Calculated properties

With DFT-PBE, we obtain for beta-Li3Sb (+1.2% biaxial strain in the (111) plane) a total (electronic + ionic) dielectric constant of 24.6.

Calculations on the copper zinc oxide CuZn2O3 in P3m1, No. 156 with DFT-PBE yield an atomic volume of 12.2 Å³/atom.

Calculations on the tungsten titanium oxide WTiO4 in Cmmm, No. 65 (+3% uniaxial strain along [001], other dimensions held) with LAK yield an average DOS within approximately ±0.2 eV of the Fermi level of 0.656 states/eV per atom.

Calculations on NbSbBr in P-6m2, No. 187 (-0.5% biaxial strain in the (0001) plane) with rev-vdW-DF2 yield an atomic volume of 23.4 Å³/atom.

Calculations on Ni2AgCuAl2 intermetallic in Amm2, No. 38 (+3.6% biaxial strain in the (001) plane) with DFT-PBEsol yield an average DOS within approximately ±0.2 eV of the Fermi level of 0.410 states/eV per atom, an energy relative to the unstrained structure of 30.48 meV atom⁻¹ and an average in-plane stress (tensile positive) of 8.392 GPa.

Calculations on Au5CuSn6 intermetallic in P-3m1, No. 164 with DFT (r2SCAN) yield a formation energy of -0.12 eV per atom.

With PW91+U, we obtain for CdMgSSe in Pmm2, No. 25 a calculated min. direct gap of 1.566 eV.

Calculations on the indium aluminum phosphide InAl2P3 in P3m1, No. 156 with DFT (LDA) yield an atomic volume of 21.8 Å³/atom.

Calculations on FeCoPtNi intermetallic in Pmmm, No. 47 with DFT-PBEsol yield an average DOS within approximately ±0.2 eV of the Fermi level of 0.729 states/eV per atom, a ⟨vF⟩ of 3.666 10⁵ m/s, a spin polarization near the Fermi level of -39.94 % and a largest local spin magnetic moment μ_spin of 2.847 μB.

Calculations on AlGdO3 perovskite in Pnma, No. 62 with PBE+U yield a lattice parameter a of 5.376 Å, a b of 7.515 Å and a c of 5.289 Å. Experiment gives it a = 5.305, b = 7.449, c = 5.254 Å (295 K, diffraction, on the paper's own axes).

With DFT-PBEsol, we obtain for a two-dimensional crystal of cesium fluoride CsF an ionization potential of 5.16 eV.

Calculations on SnGe3Si2N8 in Pm, No. 6 with MACE-MPA-0 (machine-learned potential) yield an atomic volume of 12.6 Å³/atom.

With rev-vdW-DF2, we obtain for the iron niobium selenide FeNbSe4 in P-6m2, No. 187 (-1.2% biaxial strain in the (0001) plane) an average DOS within approximately ±0.2 eV of the Fermi level of 0.719 states/eV per atom, a spin polarization near the Fermi level of -12.38 %, a largest local spin magnetic moment μ_spin of 1.598 μB, an energy relative to the unstrained structure of 3.394 meV atom⁻¹ and an average in-plane stress (tensile positive) of -2.107 GPa.

With HSE06@PBE, we obtain for BaTeSe in Fmmm (-0.5% biaxial strain in the (010) plane) a calculated bandgap of 1.14 eV.

With r²SCAN+rVV10, we obtain for Li2TlAl intermetallic in Fm-3m, No. 225 (remark: doubtful) a ⟨vF⟩ of 12.66 10⁵ m/s.

With HSE06@PBE, we obtain for Pb3S2Se in I4/mmm, No. 139 (+0.8% biaxial strain in the (001) plane) a calculated bandgap of 0.81 eV.

With WC, we obtain for the ruthenium silicide Ru3Si in Fm-3m, No. 225 (on the lattice of Fe3Si) an average DOS within approximately ±0.2 eV of the Fermi level of 1.276 states/eV per atom and a ⟨vF⟩ of 2.655 10⁵ m/s.

Calculations on NaCaLaBr6 in P312 with DFT-PBE yield an atomic volume of 34.8 Å³/atom.

With DFT (LDA), we obtain for the barium iron molybdenum selenide Ba2FeMoSe6 in I4/m, No. 87 (at 1.5 GPa) (remark: doubtful) an average DOS within approximately ±0.2 eV of the Fermi level of 0.605 states/eV per atom, a spin polarization near the Fermi level of -62.66 % and a largest local spin magnetic moment μ_spin of 2.322 μB.

Calculations on a sheet of GeSSe (-1.5% biaxial strain in its plane) with DFT-PBE yield a lowest optical phonon frequency at Γ (imaginary shown as negative) of 115.5 cm-1.

Calculations on the niobium titanium vanadium oxide Nb2TiVO8 in Cm, No. 8 (+0.75% uniaxial strain along [010]) with DFT-PBEsol yield an atomic volume of 12.5 Å³/atom.

Calculations on Ni3Al intermetallic in Fm-3m, No. 225 with LAK yield an atomic volume of 11.5 Å³/atom.

With DFT (r2SCAN), we obtain for the hafnium tin oxide HfSnO4 in I41/a, No. 88 (at 12 GPa) a calculated min. direct gap of 4.239 eV.

With r²SCAN+rVV10, we obtain for the titanium molybdenum nitride TiMoN2 in P-3m1, No. 164 a ⟨vF⟩ of 3.698 10⁵ m/s.

Calculations on PdTe2 in P-3m1 (at 6 GPa) with DFT (r2SCAN) yield an average DOS within approximately ±0.2 eV of the Fermi level of 0.439 states/eV per atom, a ⟨vF⟩ of 7.346 10⁵ m/s and a melting temperature Tm of 1176 K. Experiment gives PdTe2 (CdI2 type, P-3m1) at ambient pressure a melting point of 740 °C.

With PET-MAD-S 1.6+D3(BJ) (machine-learned potential), we obtain for the indium gallium aluminum arsenide InGaAl4As6 in C222, No. 21 (-1.2% biaxial strain in the (001) plane) an atomic volume of 23.1 Å³/atom.

With PBE0@PBE, we obtain for perovskite LuLaO3 (+3% uniaxial strain along [001]) a calculated min. direct gap of 8.071 eV. In experiments on LuLaO3 (Pnma), the optical gap is 5.6 eV (at an unstated temperature, on a single crystal).

Calculations on the lanthanum yttrium niobium oxide LaYNb2O8 in C2, No. 5 (+4.5% shear strain between [100] and [010]) with DFT-PBE yield a calculated bandgap of 3.69 eV.

Calculations on Ti2NbSi2Ge in P2/m, No. 10 (+1.5% biaxial strain in the (001) plane) with DFT (r2SCAN) yield an atomic volume of 15.8 Å³/atom.

Calculations on the magnesium cadmium zinc oxide MgCdZn3O5 in R3m, No. 160 (+1.5% biaxial strain in the (10-10) plane) with DFT-PBE yield an energy relative to the unstrained structure of 2.915 meV atom⁻¹ and an average in-plane stress (tensile positive) of 2.544 GPa.

Calculations on L10 ZnPt in P4/mmm, No. 123 with PET-OMat-S (machine-learned potential) (remark: without LO-TO splitting) yield an ω_max(Γ) of 189 cm-1.

Calculations on 4H-SiC in P63mc (-1.5% biaxial strain in the (0001) plane) with PET-OMAD-S+D3(BJ) (machine-learned potential) yield an energy relative to the unstrained structure of 8.686 meV atom⁻¹ and an average in-plane stress (tensile positive) of -9.325 GPa.